Calculated properties

r2SCAN gives hcp ruthenium a θ_D^el of 573.6 K. Experiment gives it a Debye temperature of 600 K (hexagonal).
LDA gives Ni3PtGeSi3 (space group No. 6) a volume per atom of 12.7 Å³ per atom.
r2SCAN predicts that LiSbTe2 (space group No. 164) (-3% uniaxial strain along [0001]) has a strain-induced change in total energy of 3.146 meV/atom and a tension-positive uniaxial stress of -1.280 GPa.
vdW-DF2 predicts that Al3P2As (space group No. 119) has a hole effective mass (harmonic mean over directions) of 0.303 mₑ, an isotropic shear modulus μ (Hill approximation) of 44.59 GPa, an isotropic Young's modulus in the Voigt–Reuss–Hill (VRH) scheme of 109.3 GPa, an elastic stiffness coefficient c11 of 134.1 GPa and an elastic stiffness coefficient c12 of 19.53 GPa.
MACE-MPA-0 (machine-learned potential) gives Ti2Y2O3S3 (space group No. 115) a volume per atom of 17.8 Å³ per atom.
r2SCAN predicts that CuInSe2 (space group P-4m2) (-2% biaxial strain in the (001) plane) (remark: without LO-TO splitting) has a highest-frequency Γ mode without LO–TO splitting of 217 cm-1. Experimentally, unstrained CuInSe2 (I-42d) has a highest zone-centre phonon of 212 cm⁻¹ (unpolarised far-infrared reflectivity).
PBEsol gives Al4Co2RhRu (space group No. 25) (-0.8% uniaxial strain along [010]) a D(E) averaged from about 0.4 eV below to about 0.4 eV above E_F of 0.393 states/eV per atom, a strain-induced change in total energy of 0.839 meV/atom and a tension-positive uniaxial stress of -2.564 GPa.
LDA predicts that manganese tetraboride (MnB4) (space group No. 71) (no spin) has a calculated band-gap energy of 0.00 eV.